DFT results

Within r2SCAN, SrIn2As2 (P63/mmc) is found to have a density of 5.44 g/cm3, an energy relative to competing phases of -62 meV/atom, an atomization energy per atom of 3.27 eV/atom and a DOS at E$_F$ of 0.00 per eV per atom.
orthorhombic barium bismuth nitride (Ba$_3$BiN$_4$) (Immm) was studied in r2SCAN, where its Fermi velocity (RMS average) equals 2.72 10⁵ m/s, its ω$_p$ (E ∥ a) equals 2.53 eV, its plasma frequency along the b axis equals 0.43 eV and its plasma energy along the c direction equals 2.44 eV.
Within r2SCAN, orthorhombic Ba$_2$Hf$_2$Si$_3$O$_{12}$ (P2$_1$2$_1$2$_1$) is found to have a shear modulus of 51 GPa and a Young modulus of 125 GPa.
Within r2SCAN, tetragonal potassium iridium boride (K$_3$IrB) (P4/nmm) is found to have a reflectance difference between polarizations at 633 nm of 21 points, a ⟨ε$_2$^inter⟩ (λ = 800–2500 nm) of 6.4, a volume-normalized absorption cross-section of a small spherical particle in water, averaged over λ = 700–1350 nm of 39.9 μm² per μm³ and a volume-normalized absorption cross-section of a small spherical particle in water, averaged over λ = 400–700 nm of 34.9 μm² per μm³.
Within r2SCAN, Ca4GaSn3 (Pmm2) is found to have a shear modulus of 29 GPa and a Young modulus of 71 GPa.
The (01$\bar{1}$8) face of rhombohedral bismuth aluminum selenide (BiAlSe$_2$) (R$\bar{3}$m) was studied in r2SCAN, where its workfunction equals 4.87 eV.
The (103) face of tetragonal Ti-Nb-Ru compound TiNbRu$_2$ (P4/mmm) was studied in PBEsol, where its workfunction equals 4.22 eV.
Within r2SCAN+U, tetragonal molybdenum dioxide (I4/m) is found to have a V/N of 14.1 Å³ per atom. As measured, MoO2 (P21/c) has a volume of 10.83 Å³/atom (diffraction).
Ti4TeO11 (P-1) was studied in HSE06, where its calculated E$_g$ (direct) equals 3.89 eV, its density equals 4.15 g/cm3 and its energy relative to competing phases equals 1 meV/atom.
Within HSEsol, orthorhombic BeAl$_3$As$_3$Te (Pmn2$_1$) is found to have an ε$_∞$ of 8.05, a frequency of the lowest Γ-point optical mode of 67 cm⁻¹ and a highest phonon frequency at Γ with the non-analytical term correction of 533 cm⁻¹.
Within r2SCAN+U+rVV10, Ni2GeO4 (Fd-3m) is found to have a density of 6.08 g/cm3 and an energy relative to competing phases of -43 meV/atom.
Mg2Ta3In3Bi7 (P4/nmm) was studied in r2SCAN, where its magnetic moment equals 0.00 μB per atom.